Simulation summary

1. intermetallic FeCu$_7$ (I4/mmm, No. 139): GGA-PBEsol (remark: without LO-TO splitting) top zone-centre optical mode 267 cm-1
2. yttrium lithium oxide YLiO$_2$ (P6$_3$/mmc, No. 194): HSE06+BSE 50th-percentile optical transition energy 7.446 eV
3. indium gallium antimonide In$_6$GaSb$_7$ (R3, No. 146): GAM E$_{form}$ -0.08 eV per atom
4. lanthanum scandate (LaScO$_3$) (P2/c, No. 13), in the LaLuO$_3$ lattice: HSE06 hybrid DFT calculated lowest direct band-gap energy E$_{dir}$ 5.042 eV [lab value: unstrained LaScO3 (Pnma): band gap 6.0 eV (onset of optical conductivity)]
5. indium gallium aluminum phosphide In$_3$Ga$_2$AlP$_6$ (Pm, No. 6), pressure: 1.5 GPa: GGA-PBEsol hole conductivity effective mass (directional harmonic mean) 0.224 m_e
6. Ba2SrCaTe4 (P2/m): SCAN calculated lowest direct band-gap energy E$_{dir}$ 1.921 eV
7. lead tin zinc selenide Pb$_2$SnZnSe$_4$ (Pm, No. 6): r2SCAN meta-GGA strong-absorption onset (α = 10 μm⁻¹) 2.073 eV, reflectance (589 nm) 34.56 %, n(589 nm) 3.776, optical constant k at λ = 589 nm 0.518, n(193 nm) 1.256, optical constant k at λ = 193 nm 1.810
8. intermetallic CrPd$_2$Cu$_6$ (C2/m, No. 12): GGA-PBEsol magnetic moment per atom 0.37 μB/atom
9. TaNi4Al3 (P4/mmm): r2SCAN meta-GGA E$_{form}$ -0.55 eV per atom
10. intermetallic Rh$_3$Co$_2$ (R-3m, No. 166): optPBE-vdW magnetic moment per atom 0.74 μB/atom
11. Cd$_8$SeTe$_7$ (Pmm2, No. 25): HSE06 hybrid DFT volume 34.5 Å3/atom
12. zirconium titanium molybdenum sulfide ZrTiMo$_2$S$_8$ (P-6m2, No. 187): rev-vdW-DF2 E$_{form}$ -1.17 eV per atom
13. Ni$_7$Ge$_2$Si$_2$ (P3m1, No. 156), pressure: 9 GPa: rSCAN density of electronic states g(E) within roughly 0.4 eV on either side of the Fermi level 0.470 states/eV per atom
14. titanium tantalum niobium carbide Ti$_2$Ta$_2$Nb$_2$C$_3$ (C2/m, No. 12), (001) biaxial strain, ε = -0.75%: r2SCAN meta-GGA density of electronic states g(E) within roughly 0.2 eV on either side of the Fermi level 0.412 states/eV per atom, energy difference ΔE with respect to the unstrained lattice 1.970 meV per atom, mean in-plane stress σ$_∥$ (positive = tensile) -3.074 GPa
15. pentacene (C$_{22}$H$_{14}$) (P-1, No. 2): SCC-DFTB+LJ (tight binding) calculated band gap E$_g$ 1.36 eV [lab value: optical gap 1.78 eV (10 K, reflectance and transmission)]
16. strontium aluminum niobate (Sr$_2$AlNbO$_6$) (Fm-3m, No. 225), (001) biaxial strain, ε = -1.5%: r2SCAN meta-GGA volume 11.6 Å3/atom
17. strontium chromate (SrCrO$_4$) (Pnma, No. 62), in the BaCrO$_4$ lattice: GGA-PBEsol 50th-percentile optical transition energy 6.042 eV
18. NbAlMo6 (P4/mmm): r2SCAN meta-GGA reflectance (589 nm) 60.66 %, n(589 nm) 3.650, optical constant k at λ = 589 nm 3.936, n(193 nm) 1.022, optical constant k at λ = 193 nm 2.971
19. calcium gallium silicide Ca$_3$Ga$_4$Si$_2$ (C2/m, No. 12), ε = +2% along [100], all other strain components zero: PET-MAD-S 1.6 (machine-learned potential) energy difference ΔE with respect to the unstrained lattice 2.318 meV per atom, σ$_{uniaxial}$ (tensile > 0) 1.648 GPa
20. Hf6GeAs2 (P-62m), P-62m order with 42% unlike pairs: PET-MAD-S 1.6 (machine-learned potential) c$_{44}$ 80.23 GPa, ω$_{max}$(Γ) of the simulation cell 272.3 cm-1, total energy with respect to the P-62m configuration with 50% unlike-atom pairs 1.963 meV per atom, ν (Hill average) 0.291, v$_L$ (polycrystal) 4.173 km s⁻¹, v$_t$ (polycrystal) 2.264 km s⁻¹
21. intermetallic HfW$_2$ (P6$_3$/mmc, No. 194): GGA-PBEsol volume 17.9 Å3/atom [lab value: HfW2 (Fd-3m): volume 18.08 Å³/atom (diffraction)]
22. Cd$_3$GeS$_3$Te (Amm2, No. 38), (001) biaxial strain, ε = -4.5%: GGA-PBEsol hole conductivity effective mass (directional harmonic mean) 0.479 m_e, energy difference ΔE with respect to the unstrained lattice 17.37 meV per atom, mean in-plane stress σ$_∥$ (positive = tensile) -2.444 GPa
23. Mg2YIn3 (Cmmm): DFT-LDA density of electronic states g(E) within roughly 0.2 eV on either side of the Fermi level 0.418 states/eV per atom
24. intermetallic Nb$_2$RuCo$_3$ (R-3m, No. 166): MACE-MPA-0 (machine-learned potential) min. optical phonon freq. at Γ (imag. as negative) 61.08 cm-1